formula & symmetry & case & measured & method & remark & result \\
\hline
LiSr2IO6 & I4/m & - & - & r2SCAN & - & volume 12.4 Å³ per atom \\
AuGaSiO$_5$ & Cm, monoclinic & - & - & r2SCAN & - & density 5.13 g/cm³; energy above competing phases 101 meV/atom; cohesive energy 4.87 eV/atom \\
Ca$_2$PbSnTeSe$_3$ & Pmmm, orthorhombic & - & - & r2SCAN+rVV10 & - & density 5.61 g/cm³; energy above competing phases 78 meV/atom; cohesive energy 4.03 eV/atom; states at Fermi level 0.00 per eV per atom \\
SnSe & R3m & no spin & SnSe (Fm-3m): volume 27.27 Å³/atom (diffraction) & r2SCAN+rVV10 & - & volume 27.0 Å³ per atom \\
PtIn3 & Immm & (031) surface & - & r2SCAN & - & surface energy 0.79 J/m² \\
BeThN$_2$ & I$\bar{4}$2d, tetragonal & - & - & r2SCAN & - & net moment 0.00 μB per atom \\
MgTe & F$\bar{4}$3m, cubic & (331) face & - & r2SCAN+rVV10 & may be polar & surface energy 0.65 J/m² \\
Sc$_{11}$Ag$_{15}$Ge$_{21}$ & Pmm2, orthorhombic & nonmagnetic calculation & - & r2SCAN & - & volume 19.3 Å³ per atom \\
Fe$_2$GeO$_5$ & Pbam, orthorhombic & (001) face & - & r2SCAN & may be polar & surface energy 0.60 J/m² \\
VRhGa$_2$ & P4/mmm, tetragonal & - & - & r2SCAN & - & volume 14.1 Å³ per atom \\
LaAl$_2$Si$_2$ & I4/mmm, tetragonal & - & - & r2SCAN & - & net moment 0.00 μB per atom \\
Na2HfS3 & C2/m & - & - & r2SCANh & - & volume 20.7 Å³ per atom \\
Sr$_2$NiRhO$_6$ & Fm$\bar{3}$m, cubic & - & - & r2SCAN+U & - & volume 12.0 Å³ per atom \\
Ti$_2$VAl & Cmcm, orthorhombic & (100) face & - & r2SCAN & - & surface energy 2.13 J/m² \\
RuSe$_2$ & Pnnm, orthorhombic & - & RuSe2 (Pa-3): cohesive energy 4.59 eV per atom (heats of formation); RuSe2 (pyrite, Pa-3): density 8.25 g/cm³ & r2SCAN+rVV10 & - & density 7.87 g/cm³; cohesive energy 4.56 eV/atom \\
Nb$_2$MnFe$_3$ & P6$_3$/mmc, hexagonal & double counting: fixed, bands: pbesol, kelvin: 600 & - & PBEsol+DMFT at 600 K with a fixed double counting & - & magnetic ions' share of the states at the poorer edge of the gap by DMFT, taken as 0 if there is no gap or a wide band sets it 0.00 % \\